{"compound": "LiFe2ZnAs2", "space_group": "P4mm, no. 99", "system": "ε_[001] = +2%, uniaxial", "method": "MACE-MPA-0 (machine-learned potential)", "remark": "without LO-TO splitting", "top optical phonon [cm⁻¹]": 364}
{"compound": "tetragonal LaOBiS2", "system": "ε_[110] = +1.5%, uniaxial", "method": "LDA (VWN)", "calculated smallest direct gap [eV]": 0.822, "experimental value": "unstrained LaOBiS2 (tetragonal layered, CeOBiS2 type, P4/nmm): band gap = 1.0 eV (powder, diffuse reflectance)"}
{"compound": "ordered Cd0.25Zn0.75Te", "space_group": "P3m1, no. 156", "system": "under uniaxial strain of +1.5% in the [0001] direction, other dimensions fixed", "method": "PBE+D4", "calculated smallest direct gap [eV]": 0.809}
{"compound": "Mo4SSe7", "space_group": "P3m1", "system": "-1.5% biaxial strain in the (0001) plane", "method": "GLLB-SC", "hole mass (harmonic mean over directions) [m_e]": 1.322}
{"compound": "fluorite-type PtSn2", "system": "lattice fixed to that of PtIn2", "method": "DFT-PBEsol", "lowest optical phonon at the zone centre (negative if imaginary) [cm⁻¹]": 143.7}
{"compound": "NbMo", "space_group": "Cmmm", "method": "DFT (r2SCAN)", "volume [Å³ per atom]": 16.7}
{"compound": "Sn3CdO4", "space_group": "Cm, no. 8", "method": "rev-vdW-DF2", "mean electron mass [electron masses]": 0.35}
{"compound": "rutile GeO2", "space_group": "P42/mnm", "system": "-2% biaxial strain in the (001) plane", "method": "LAK", "volume [Å³ per atom]": 9.3, "experimental value": "unstrained GeO2 (P42/mnm): volume = 9.20 Å³/atom (diffraction)"}
{"compound": "γ-TiFeH2", "space_group": "Cmmm, no. 65", "system": "input structure: Cmmm, No. 65", "method": "DFT-PBE", "net moment [μB per atom]": 0.10}
{"compound": "InAl5P2As4", "space_group": "Pmm2", "system": "+1.2% biaxial strain in the (010) plane", "method": "DFT (r2SCAN)", "mean electron mass [electron masses]": 0.31}
{"compound": "Sn2GeSiO8", "space_group": "Imm2", "system": "-3.6% biaxial strain in the (001) plane", "method": "WC", "calculated smallest direct gap [eV]": 1.371}
{"compound": "CdNi2Br6", "system": "sheet, in-plane uniaxial ε = +2%, ⊥ shortest lattice translation, other dimensions kept constant", "method": "DFT-PBEsol", "largest spin moment on one atom [μB]": 1.343, "energy relative to the unstrained cell [meV/atom]": 1.818, "uniaxial stress, positive in tension [N/m]": 0.819}
{"compound": "NaAlTe2", "space_group": "I4/mcm", "method": "PET-OMAD-S (machine-learned potential)", "volume [Å³ per atom]": 28.0}
{"compound": "ordered Ge0.5Si2.5N4", "space_group": "Pm, no. 6", "system": "ε_[010] = +3%, uniaxial", "method": "DFT-PBE", "lattice constant a [Å]": 7.674, "lattice constant b [Å]": 3.044, "lattice constant c [Å]": 7.697, "density [g/cm³]": 3.459, "mean distance to the nearest neighbour [Å]": 1.752, "shortest distance from N to its first shell of neighbours [Å]": 1.726}
{"compound": "ordered PbS0.5Se0.5", "space_group": "Amm2, no. 38", "method": "rVV10", "mean electron mass [electron masses]": 0.15}
{"compound": "ordered Sn0.125Si0.875", "space_group": "Pm, no. 6", "system": "(001)-plane biaxial strain: -1.5%", "method": "SCAN", "calculated band gap [eV]": 0.38}
{"compound": "NbV3O8", "space_group": "Cmmm, no. 65", "method": "DFT-PBE", "lattice constant a [Å]": 6.553, "lattice constant b [Å]": 6.589, "lattice constant c [Å]": 5.839, "density [g/cm³]": 4.923, "mean distance to the nearest neighbour [Å]": 1.952}
{"compound": "Sb2SSeTe", "space_group": "R3m, no. 160", "method": "revPBE+D3(BJ)", "remark": "doubtful: it includes the strain energy of another functional's geometry", "energy of formation [eV per atom]": -0.27}
{"compound": "ordered Hf0.25Zr0.5Ti0.25O2", "space_group": "R3m, no. 160", "method": "DFT-PBEsol", "volume [Å³ per atom]": 10.3}
{"compound": "cubic Li3Bi", "space_group": "Fm-3m, no. 225", "method": "PBE+D3(BJ)", "mean electron mass [electron masses]": 0.34}
{"compound": "Ni3TeO6", "space_group": "R3, no. 146", "system": "NM calculation", "method": "DFT (r2SCAN)", "remark": "doubtful", "lattice constant a [Å]": 5.095, "lattice constant c [Å]": 13.63, "experimental value": "Ni3TeO6 (R3): a = 5.103, c = 13.755 Å (diffraction)"}
{"compound": "Zr2InS3", "space_group": "P-3m1", "system": "at 1 GPa", "method": "DFT-PBE", "volume [Å³ per atom]": 21.6}
{"compound": "fluorite-type PtAl2", "space_group": "Fm-3m, no. 225", "method": "DFT-PBEsol", "density of states within about 0.2 eV of the Fermi level [states/eV per atom]": 0.392, "mean Fermi velocity [10⁵ m/s]": 9.978}
{"compound": "TaNbC2", "space_group": "R-3m", "system": "+1.2% biaxial strain in the (0001) plane", "method": "MACE-MPA-0 (machine-learned potential)", "volume [Å³ per atom]": 11.5}
{"compound": "fcc Tl", "system": "sheared by +4.5% between the [001] and [110] axes", "method": "DFT (LDA)", "calculated band gap [eV]": 0.00, "experimental value": "unstrained Tl (hexagonal): band gap = 0 eV (metallic, no gap)"}
{"compound": "YIn2N3", "space_group": "C2/c", "system": "-1.5% biaxial strain in the (001) plane", "method": "DFT (r2SCAN)", "lattice constant a [Å]": 5.659, "lattice constant b [Å]": 9.978, "lattice constant c [Å]": 5.841, "density [g/cm³]": 7.639, "mean distance to the nearest neighbour [Å]": 2.307, "shortest distance from Y to its first shell of neighbours [Å]": 2.351}
{"compound": "In2GaAsSb2", "space_group": "P3m1", "system": "at 1.5 GPa", "method": "DFT-PBE", "change in volume [%]": -3.219}
{"compound": "CsSbP2O8", "space_group": "P-3, no. 147", "system": "ε_[0001] = +1.6%, uniaxial", "method": "DFT (r2SCAN)", "hole mass (harmonic mean over directions) [m_e]": 2.523}
{"compound": "VTi2MoSi8", "space_group": "P4/mmm, no. 123", "method": "DFT (LDA)", "energy of formation [eV per atom]": -0.51}
{"compound": "In3P2As", "space_group": "I-4m2, no. 119", "method": "vdW-DF2", "remark": "doubtful", "elastic constant C44 [GPa]": 31.17, "Poisson's ratio (Hill average)": 0.260, "Vickers hardness (empirical estimate) [GPa]": 3.606, "longitudinal speed of sound in a polycrystal [km/s]": 4.087, "transverse speed of sound in a polycrystal [km/s]": 2.327, "elastic Debye temperature [K]": 247.2}
{"compound": "SrTaSbO6", "space_group": "F-43m", "method": "LDA+U", "volume [Å³ per atom]": 13.3}
{"compound": "In3AsSb2", "space_group": "Imm2, no. 44", "method": "DFT-PBEsol", "lattice constant a [Å]": 4.515, "lattice constant b [Å]": 13.54, "lattice constant c [Å]": 6.364, "density [g/cm³]": 5.660, "mean distance to the nearest neighbour [Å]": 2.703, "shortest distance from As to its first shell of neighbours [Å]": 2.641}